{"formula": "Pt₈ReO₄(PO₄)(SO₄)₆", "sg": "No. 3", "xc": "r²SCAN", "shear modulus [GPa]": 14, "E-modulus [GPa]": 36}
{"formula": "Li2CaF4", "sg": "I422", "xc": "r²SCAN+rVV10", "shear modulus [GPa]": 32, "E-modulus [GPa]": 85}
{"formula": "MoCrAl₂Ge₂", "sg": "No. 5", "xc": "r²SCAN", "shear modulus [GPa]": 100, "E-modulus [GPa]": 241}
{"formula": "Mg₂AlNbO₆", "sg": "No. 33", "xc": "r²SCAN", "shear modulus [GPa]": 86, "E-modulus [GPa]": 218}
{"formula": "ReBr₂Cl₂", "sg": "No. 43", "xc": "r²SCAN+rVV10", "shear modulus [GPa]": 15, "E-modulus [GPa]": 39}
{"formula": "Li₂C₂O₄·8H₂O", "sg": "No. 2", "xc": "r²SCAN+rVV10", "shear modulus [GPa]": 16, "E-modulus [GPa]": 40}
{"formula": "P₂Se₃", "sg": "No. 14", "xc": "r²SCAN+rVV10", "shear modulus [GPa]": 12, "E-modulus [GPa]": 31}
{"formula": "NaLi₃Mo₂Tc₂O₁₂", "sg": "No. 201", "xc": "r²SCAN", "shear modulus [GPa]": 108, "E-modulus [GPa]": 264}
{"formula": "Ba2Ti2O5", "sg": "P4/mmm", "xc": "r²SCAN", "shear modulus [GPa]": 84, "E-modulus [GPa]": 208}
{"formula": "BaSr3Si2", "sg": "Pmn21", "xc": "r²SCAN+rVV10", "shear modulus [GPa]": 19, "E-modulus [GPa]": 47}
{"formula": "NaMnC", "sg": "P4/nmm", "xc": "r²SCAN", "shear modulus [GPa]": 47, "E-modulus [GPa]": 116}
{"formula": "Ba5Sc2Ru2O13", "sg": "Cmcm", "xc": "r²SCAN", "shear modulus [GPa]": 78, "E-modulus [GPa]": 197}
{"formula": "NiAs-type MnTe", "xc": "r²SCAN+rVV10", "shear modulus [GPa]": 27, "E-modulus [GPa]": 69, "experiment": "MnTe (F-43m): Young's modulus = 34 GPa (film, nanoindentation on the)"}
{"formula": "TaVB2C", "sg": "P3m1", "xc": "r²SCAN", "shear modulus [GPa]": 248, "E-modulus [GPa]": 586}
{"formula": "ZrW₄B₅", "sg": "No. 63", "xc": "r²SCAN", "shear modulus [GPa]": 203, "E-modulus [GPa]": 503}
{"formula": "Li₂Mn₂Te₃", "sg": "No. 164", "xc": "r²SCAN+rVV10", "shear modulus [GPa]": 12, "E-modulus [GPa]": 30}
{"formula": "ScZr₈Co₉Ni₃Sn₉", "sg": "No. 157", "xc": "r²SCAN", "shear modulus [GPa]": 75, "E-modulus [GPa]": 189}
{"formula": "La3Fe4Sn13", "sg": "Pm-3n", "xc": "r²SCAN", "shear modulus [GPa]": 34, "E-modulus [GPa]": 87}
{"formula": "Y₂SnSe₄", "sg": "No. 166", "xc": "r²SCAN+rVV10", "shear modulus [GPa]": 17, "E-modulus [GPa]": 45}
{"formula": "ZrTiMoMn₃", "sg": "No. 186", "xc": "r²SCAN", "shear modulus [GPa]": 68, "E-modulus [GPa]": 169}
{"formula": "MnCo₂Ga₄", "sg": "No. 166", "xc": "r²SCAN", "shear modulus [GPa]": 69, "E-modulus [GPa]": 179}
{"formula": "VW", "sg": "No. 221", "xc": "r²SCAN", "shear modulus [GPa]": 61}
{"formula": "BaFe₂O₄", "sg": "No. 88", "xc": "r²SCAN", "shear modulus [GPa]": 34, "E-modulus [GPa]": 92}
{"formula": "BeGeN₂", "sg": "No. 122", "xc": "r²SCAN", "shear modulus [GPa]": 155, "E-modulus [GPa]": 373}